Na3NbO8 [I-42m], -2% biaxial strain in the (001) plane by PET-OMAD-S (machine-learned potential) => volume 12.0 Å³/atom
Ni$_6$FeMn [P4/mmm, tetragonal], +2.4% biaxial strain in the (001) plane by PET-OMat-S (machine-learned potential) => volume 11.4 Å³/atom
TlCsF$_2$ [P4/mmm, tetragonal] by GGA-PBE => volume 26.2 Å³/atom
thortveitite (Sc2Si2O7) [C2/m], +2% biaxial strain in the (001) plane by rigid-ion Morse (force field) => volume 11.9 Å³/atom [measured: unstrained Sc2Si2O7 (C2/m): volume = 11.47 Å³/atom (diffraction)]
ReMoS$_3$Se [P3m1, trigonal] by PBE+D3(BJ) => volume 17.7 Å³/atom
ordered GaSe$_{0.5}$S$_{0.5}$ [P3m1, trigonal] by PBE+D3(BJ) => volume 23.2 Å³/atom
WZ InP by GGA-PBEsol => volume 25.4 Å³/atom [measured: InP (F-43m): volume = 25.41 Å³/atom (diffraction)]
nitratine (NaNO3) [R-3c] by GGA-PBEsol => volume 12.5 Å³/atom [measured: volume = 12.28 Å³/atom (diffraction)]
GeSi$_2$O$_6$ [C222, orthorhombic], -2% biaxial strain in the (100) plane by rigid-ion Morse (force field) => volume 14.6 Å³/atom
Sn$_2$PdCu$_2$Ag$_3$ [R3m, rhombohedral] by GGA-PBEsol => volume 16.5 Å³/atom
cubic perovskite NbBaO$_3$ [Pm-3m, cubic], -0.75% uniaxial strain along [110] by r²SCAN => volume 13.7 Å³/atom [measured: unstrained NbBaO3 (Pm-3m): volume = 13.18 Å³/atom (diffraction)]
SrSc2B2O7 [R32] by LDA => volume 15.8 Å³/atom
BiSb$_3$S$_2$Te$_4$ [R3m, rhombohedral], -2.4% biaxial strain in the (001) plane by PET-OMat-S+D3(BJ) (machine-learned potential) => volume 29.2 Å³/atom
TlF [Fm-3m] by MACE-MPA-0 (machine-learned potential) => volume 22.9 Å³/atom [measured: TlF (Pma2): volume = 20.52 Å³/atom (diffraction)]
AlGa$_3$P$_3$As [R3m, rhombohedral], -3% biaxial strain in the (11-20) plane by PET-OMat-S+D3(BJ) (machine-learned potential) => volume 20.0 Å³/atom
BN [P-6m2, hexagonal], +2% biaxial strain in the (0001) plane by rev-vdW-DF2 => volume 9.3 Å³/atom [measured: unstrained BN (F-43m): volume = 5.91 Å³/atom (diffraction)]
InGaSSe [P3m1], +2.4% biaxial strain in the (0001) plane by LDA => volume 24.6 Å³/atom
Cs$_3$RbBrICl$_2$ [P4/mmm, tetragonal] by LDA => volume 40.9 Å³/atom
W2RhCo5 [Amm2], +3% biaxial strain in the (100) plane by PET-OMat-S (machine-learned potential) => volume 12.6 Å³/atom
InS [Pnnm, orthorhombic], started as P21/c by SCAN => volume 24.7 Å³/atom [measured: volume = 23.29 Å³/atom (diffraction)]
V$_2$Ti$_3$N$_5$ [R-3m, rhombohedral] by GFN1-xTB (tight binding) => volume 8.4 Å³/atom
AlGaO3 [R3c], -1% biaxial strain in the (11-20) plane by PBE+D3 => volume 9.2 Å³/atom
Ti$_2$ZrHfS$_8$ [P3m1, trigonal], +3% biaxial strain in the (0001) plane by PET-MAD-S 1.6+D3(BJ) (machine-learned potential) => volume 21.8 Å³/atom
Al$_6$CuPt$_2$ [I4/mmm, tetragonal], -0.75% biaxial strain in the (001) plane by EAM (force field) => volume 16.9 Å³/atom